formula  symmetry  system  method  remark  result  experiment
K2TaNb5O16  P1  -  DFT-HSE06  -  computed lowest direct band-gap energy E_dir 4.468 eV  -
CaAg2S2  P-3m1  -  optB88-vdW  -  volume per atom 20.8 Å^3/atom  -
Ta2VTiO8  No. 44  -  DFT-HSE06  -  net spin moment 0.25 μB per atom  -
ZnCaPH  No. 166  -  DFT-PBEsol  -  computed lowest direct band-gap energy E_dir 1.900 eV  -
ZrLiSe2  No. 164  -0.75% uniaxial strain along [0001]  TM  -  mean density of states in a window of roughly ±0.2 eV centred on E_F 0.395 states/eV per atom; average band velocity magnitude at E_F 5.293 10⁵ m/s; total energy per atom referenced to zero strain 0.353 meV per atom; uniaxial stress σ (positive in tension) -0.645 GPa  -
Ti2Pt2Cu2InAl  P-4m2  -  DFT-PBEsol  without LO-TO splitting  highest optical phonon frequency at Γ 311 1/cm  -
In2Zn2MgO6  No. 160  -  DFT-HSE06  -  computed electronic band gap 2.64 eV  -
GeVAsO6  P312  -  DFT-PBEsol  -  heat of formation -1.60 eV/atom  -
GaMnGe  No. 129  -3.6% biaxial strain in the (100) plane  HISS  -  net spin moment 1.27 μB per atom  unstrained GaMnGe (P4/nmm): net moment 0.553 μB/atom (at 4.2 K, from the saturation magnetisation)
Ga4LaSr  No. 119  -  DFT-PBEsol  -  bulk resistivity × MFP, basal plane 14.88 10⁻¹⁶ Ω m²; c-axis resistivity–mean free path product 23.30 10⁻¹⁶ Ω m²; Poisson's ratio (Hill) 0.261  -
Cd2KCsOSe2  No. 8  -  DD-PBE0  -  computed electronic band gap 2.90 eV  -
K2Cs2OAt2  No. 139  on the lattice of Cs2Rb2OAt2  SG4  without LO-TO splitting  highest optical phonon frequency at Γ 278 1/cm  -
CdZnMgSSe2  No. 9  -  r2SCAN+SOC  -  direction-averaged hole mass m_h (harmonic mean) 0.449 m_0  -
HfZr2VN4  Pmmm  -  DFT-PBEsol  without LO-TO splitting  highest optical phonon frequency at Γ 589 1/cm  -
KB3S5  No. 1  +2.4% uniaxial strain along [010]  DFT-r2SCAN  without LO-TO splitting  highest optical phonon frequency at Γ 962 1/cm  -
ordered Ga0.75Al0.25N  No. 6  -  PBE0-1/3  -  computed electronic band gap 5.20 eV  Ga0.75Al0.25N (alloy, P63mc): band gap 3.95 eV (film, 106 nm, 300 K, spectroscopic ellipsometry)
Sc2Ti2O7  C2/m  -  DFT-PBEsol  -  volume per atom 12.9 Å^3/atom  -
MnAu2  Immm  -  PBEsol+SOC  -  mean density of states in a window of roughly ±0.2 eV centred on E_F 0.326 states/eV per atom; largest local magnetic moment (spin contribution) 3.840 μB; maximum on-site orbital magnetic moment (absolute value) 0.014 μB  MnAu2 (tetragonal, I4/mmm): ordered moment 3.04 μB (for Mn, 290 K)
BaHOBr  No. 186  -  SG4  without LO-TO splitting  highest optical phonon frequency at Γ 3660 1/cm  -
Cu6Ni4ZrHf  No. 71  -  DFT-r2SCAN  -  calculated density 9.424 g/cc; ⟨d_NN⟩ 2.446 Å; a-axis length 4.725 Å; b 8.071 Å; unit-cell parameter c 8.185 Å; average distance between Zr and its 6 nearest neighbours 2.736 Å  -
WMoSe4  Cm  -  HSE06+D3  -  a-axis length 13.27 Å; b 3.267 Å; unit-cell parameter c 5.660 Å; calculated density 8.142 g/cc; ⟨d_NN⟩ 2.509 Å; lattice parameter β (conventional cell) 98.19 degrees  -
ordered Li3As0.5Sb0.5  No. 187  -  PET-OMat-S (machine-learned potential)  -  bulk modulus B_0 31 GPa  -
In2Al4P3As3  P3m1  -  GFN1-xTB (tight binding)  without LO-TO splitting  highest optical phonon frequency at Γ 431 1/cm  -
Cu2GeO3  Imm2  -  PET-MAD-S 1.6 (machine-learned potential)  -  lowest optical phonon frequency at Γ (imaginary shown as negative) -67.28 1/cm  -
ZnZr  No. 62  -  DFT-r2SCAN  -  calculated density 6.978 g/cc; ⟨d_NN⟩ 2.767 Å; a-axis length 5.981 Å; b 4.397 Å; unit-cell parameter c 5.669 Å; avg. NN distance at the Zn site (12 neighbors) 2.989 Å  -
Ir2Pt  No. 164  -  HISS+SOC  -  mean density of states in a window of roughly ±0.2 eV centred on E_F 0.744 states/eV per atom; average band velocity magnitude at E_F 6.204 10⁵ m/s  -
ordered In0.6Al0.4P  No. 119  +2% biaxial strain in the (001) plane  HISS  -  computed lowest direct band-gap energy E_dir 2.294 eV  In0.6Al0.4P (alloy, P63mc): band gap 2.23 eV (nanostructure, 300 K, photoluminescence)
Sc3PTe2  No. 139  -  DFT-r2SCAN  -  volume per atom 23.5 Å^3/atom  -
AlZn3  No. 12  -1% biaxial strain in the (010) plane  SevenNet-0 (machine-learned potential)  -  lowest optical phonon frequency at Γ (imaginary shown as negative) 62.51 1/cm  -
SnRhTa  No. 216  +4.5% biaxial strain in the (001) plane, other dimensions held  DFT-PBEsol  -  computed lowest direct band-gap energy E_dir 1.145 eV  -
InB3N4  No. 215  +1% biaxial strain in the (111) plane  LDA (VWN)  -  computed lowest direct band-gap energy E_dir 3.273 eV  -
NiCu2Ag2  Cm  -  RPA@r2SCAN  -  heat of formation 0.13 eV/atom  -